Compound & Space group & System & measured & Theory & Remark & Calculated VBM–CBM gap [eV] \\
\hline
theta-Al2O3(100) surface & - & 11.5 Å thick film & bulk Al2O3 (θ, C2/m): band gap = 7.4 eV & LDA & - & 4.60 \\
matlockite-type YOCl(100) surface & - & 9.7 Å thick film & - & HSE06@PBE & - & 5.73 \\
Sc6As2S(010) surface & C2/m, no. 12 & 7.4 Å thick film & - & HSE06 & - & 0.00 \\
Mg4NbPd5 & P4/mmm & (110) surface, 8.3 Å film & - & HSEsol & - & 0.00 \\
ScZrRuAg & P4mm & (110) surface, 9.0 Å film & - & HSE06 & - & 0.00 \\
ScTiIr & - & (001)-cut slab, roughly 8 angstroms thick, using the ordered phase's crystallographic axes, outermost scandium atoms replaced by lanthanum & - & HSEsol & - & 0.00 \\
Cs2NiBr5 & I4mm, no. 107 & - & - & vdW-DF-C09 & doubtful: the k-points may have missed a band edge, or a crossing of bands & 0.32 \\
Cu5Al2Si(100) surface & I4/mmm, no. 139 & 3.8 Å thick film & - & HSE06 & - & 0.00 \\
Ti5NbZn6 & Immm & - & - & HSEsol & - & 0.00 \\
Mn4AuC2As(11-20) surface & P-6m2, no. 187 & 7.4 Å thick film & - & HSE12s & - & 0.00 \\
MoRhPt & I4mm & (110) surface, 3.9 Å film & - & r²SCAN+SOC & - & 0.00 \\
BaRh2GaAs(100) surface & I4mm, no. 107 & 6.3 Å thick film & - & HISS & - & 0.00 \\
Zr3S5Te & P31m & sheet, 1 layer & - & HSE06+D3 & - & 1.54 \\
Cu2HgSnS4 & Pmn2_1, no. 31 & - & Cu2HgSnS4 (I-42m): band gap = 0.9 eV (powder, diffuse reflectance) & HSE06 & - & 0.74 \\
Hg2InSe(110) surface & C2/m, no. 12 & 3.9 Å thick film & - & HSE06 & - & 1.15 \\
ScCo2ZnGe2 & P-3m1, no. 164 & - & - & PBEsol & - & 0.00 \\
Ta2WMo3N4(110) surface & P4mm, no. 99 & 4.2 Å thick film & - & HSE06 & - & 0.00 \\
TiRh5Ga4 & P4/mmm & - & - & HSE06 & - & 0.00 \\
Ag9Cu(110) surface & P4/m, no. 83 & 9.0 Å thick film & - & r2SCAN & - & 0.00 \\
KRbCl4F2 & P4/mmm, no. 123 & - & - & HSE06 & - & 4.21 \\
PdNi3(11-20) surface & R-3m, no. 166 & 7.7 Å thick film & - & LDA & - & 0.00 \\
KZnP & P63/mmc & - & - & BEEF-vdW & - & 0.97 \\
Rb2CaZn2S4 & C2/m, no. 12 & - & - & DSH & - & 4.40 \\
Mg2PdSn2(001) surface & I4_1/amd, no. 141 & 4.9 Å thick film & - & PBEsol & - & 0.00 \\
ScAgSn & P63mc & (10-10) surface, 3.9 Å film & - & HSE06 & - & 0.00 \\
BaFeP(100) surface & P4/nmm, no. 129 & 17.1 Å thick film & - & HSE06 & - & 0.00 \\
VCoNi2Si5(010) surface & Imm2, no. 44 & 5.7 Å thick film & - & HSE06 & - & 0.00 \\
Y3C2(11-20) surface & P-3m1, no. 164 & 5.4 Å thick film & - & PBEsol & - & 0.00 \\
Rb2CuCl2Br2(001) surface & Cmce, no. 64 & 3.6 Å thick film & bulk Rb2CuCl2Br2 (Cmce): optical gap = 1.88 eV (powder, called the band gap by the source) & PBEsol & - & 0.65 \\
Sc3C & R-3m, no. 166 & - & - & HISS & - & 0.00 \\
SrCaZnAs2(100) surface & Cmc2_1, no. 36 & 8.5 Å thick film & - & PBEsol & - & 0.61 \\
Rb2Na3Br5 & C2/m & - & - & BEEF-vdW & - & 4.09 \\